First-principles data

r2SCAN+rVV10 predicts that CdIn2SnO4 (space group P-3m1) has a formation enthalpy of -1.14 eV atom⁻¹.
DFT (r2SCAN) gives wurtzite AgBr (remark: without LO-TO splitting) a highest phonon wavenumber at q = 0 (without LO–TO splitting) of 139 cm^-1. In the lab, AgBr (Fm-3m) shows a highest zone-centre phonon of 79 cm⁻¹ (290 K, far-infrared reflection).
DFT (PBEsol) predicts that Cr3SnP (space group P-421m) (remark: doubtful) has an atomic volume of 14.6 Å³/atom.
r2SCAN+rVV10 gives L10 FePd (space group P4/mmm) (alternating spin-up and spin-down (001) planes) (remark: doubtful: it includes the strain energy of another functional's geometry) an energy relative to the ferromagnetically initialized state of 93.33 meV per Fe atom.
DFT (PBE) predicts that K2TaNbO6 (space group R3m) has an atomic volume of 13.2 Å³/atom.
DFT (PBE) gives zinc-blende GaN (space group F-43m) an average electronic part of the relative permittivity of 6.156. Measurements on it find an electronic permittivity of 5.35 (zinc blende, single crystal, 300 K).
LAK gives alpha-Na2MgPb a computed E_g of 0.00 eV. Experiment gives Na2MgPb (P63/mmc) a band gap of 0 eV (metallic, no gap).
hybrid DFT (HSE06) gives a free-standing 2D crystal of MoS2 (ε_biax = +1.6% in plane) an E_vac − E_VBM of 6.35 eV.